compound & space group & system & measured & theory & result \\
\hline
Re2S3Se & P3m1, #156 & - & - & PBE+D3(BJ) & calculated E_gap 0.00 eV \\
TiSiC2 & P63mc, #186 & - & - & r2SCAN & hole effective mass (harmonic mean over directions) 0.798 mₑ \\
cubic perovskite PbMoO3 & Pm-3m & at 4 GPa & PbMoO3 (Pm-3m) at ambient pressure: a = 3.999 Å (neutron powder diffraction at room temperature) & PBEsol & lattice parameter a 3.950 angstrom; density 9.459 g/cm^3; average nearest-neighbor distance 2.139 angstrom; shortest O–X distance (X in the first shell) 1.975 angstrom; longest O–X distance (X = first-shell neighbor) 1.975 angstrom; ΔV/V0 -1.831 % \\
Pb2Sc2Se5 & P-3m1, #164 & - & - & rev-vdW-DF2 & softest optical mode frequency at q = 0 (negative if unstable) 34.22 cm⁻¹ \\